Calculated properties

1. HgMnTe2 in Pmmm: HSE03 largest atomic spin magnetic moment 4.453 Bohr magnetons
2. HfTi2VO8 in Pm, +0.8% uniaxial strain along [100]: r2SCAN+D3(BJ)-ATM largest atomic spin magnetic moment 0.784 Bohr magnetons
3. Nd2ZnTiO6 in P4/mmm, #123, external pressure of 15 GPa: HSE06 largest atomic spin magnetic moment 2.899 Bohr magnetons
4. Li2MgMn3O8 in R-3m, #166, under uniaxial strain of +2.4% in the [0001] direction, other dimensions fixed: r2SCAN largest atomic spin magnetic moment 2.874 Bohr magnetons [observed: unstrained Li2MgMn3O8 (cation-ordered cubic spinel, P4332): ordered moment 3 μB (powder, for Mn, 1.8 K, SQUID magnetisation isotherm up to 7 T)]
5. Li2Cr4O7 in C2/c, #15: PBE+U largest atomic spin magnetic moment 2.910 Bohr magnetons
6. Mn4Nb2O9 in P-3c1, #165: PBE+U largest atomic spin magnetic moment 4.590 Bohr magnetons [observed: ordered moment 5 μB (ordered corundum, for Mn)]
7. vanadium disulfide, two-dimensional crystal, ε_biax = +2% in plane: PBEsol+U largest atomic spin magnetic moment 1.233 Bohr magnetons, energy relative to the unstrained structure 8.545 meV/atom, mean in-plane stress (σxx + σyy)/2 (negative in compression) 2.201 N/m
8. KMnH3 in Pm-3m, #221: LDA largest atomic spin magnetic moment 3.969 Bohr magnetons
9. Lu2MnPtO6 in P2_1/c, #14: r2SCAN largest atomic spin magnetic moment 4.380 Bohr magnetons
10. Mg3MnO4 in Pm-3m, -1% biaxial strain in the (001) plane: PBEsol largest atomic spin magnetic moment 4.234 Bohr magnetons, energy relative to the unstrained structure 1.973 meV/atom, avg. in-plane stress (+ = tension) -3.091 GPa
11. Mn4Ta4Si7 in I4/mmm, #139: PBE largest atomic spin magnetic moment 1.150 Bohr magnetons
12. CsK2Ni3F9 in R-3m, #166: r2SCAN largest atomic spin magnetic moment 1.740 Bohr magnetons
13. La2AlNiO6 in P4/mmm, #123, (001)-plane biaxial strain: -0.5%: r2SCAN (remark: doubtful) largest atomic spin magnetic moment 0.465 Bohr magnetons
14. chromium monosilicide in P6_3/mmc, #194, collinear AFM, moments changing sign from one (0001) plane to the next: PBEsol largest atomic spin magnetic moment 1.579 Bohr magnetons
15. PbBVO5 in P3_1, #144: PBE+U largest atomic spin magnetic moment 0.000 Bohr magnetons
16. CaCr2Ge2 in Fddd: PBE largest atomic spin magnetic moment 2.530 Bohr magnetons
17. FePb2TaO6 in C2/m, #12: PBE largest atomic spin magnetic moment 4.192 Bohr magnetons [observed: FePb2TaO6 (alloy, R3m): ordered moment 3.08 μB (for Fe, 10 K, neutron powder diffraction)]
18. manganese(II) iodide in C2/m, #12, under uniaxial strain of +1.6% in the [010] direction, other dimensions fixed: LDA largest atomic spin magnetic moment 4.358 Bohr magnetons, mh* (harmonic average over directions) 0.649 m₀, energy relative to the unstrained structure 1.424 meV/atom, σ_uniaxial (tensile > 0) 0.905 GPa [observed: unstrained MnI2 (hexagonal, P-3m1): ordered moment 4.6 μB (for Mn, neutron diffraction)]
19. Co2GeWO7 in Cm, #8, in the unit cell of Co2SnWO7: PBE largest atomic spin magnetic moment 2.577 Bohr magnetons
20. Sr4Ni6MoO16 in Fmm2: r2SCAN largest atomic spin magnetic moment 1.810 Bohr magnetons
21. PdNiAg2 in Pmmm, #47, (010)-plane biaxial strain: -0.8%: RPBE largest atomic spin magnetic moment 0.461 Bohr magnetons, energy relative to the unstrained structure 0.678 meV/atom, avg. in-plane stress (+ = tension) -0.848 GPa
22. alpha-manganese(III) oxide in Ia-3, #206: PBEsol largest atomic spin magnetic moment 3.759 Bohr magnetons [observed: Mn2O3 (Pbca): ordered moment 3.5 μB (for Mn, 2 K, neutron powder diffraction)]
23. vanadium dioxide in I4/m, #87: HSE03 largest atomic spin magnetic moment 0.813 Bohr magnetons
24. HCrO2 in Pnma: r2SCAN+rVV10 largest atomic spin magnetic moment 2.911 Bohr magnetons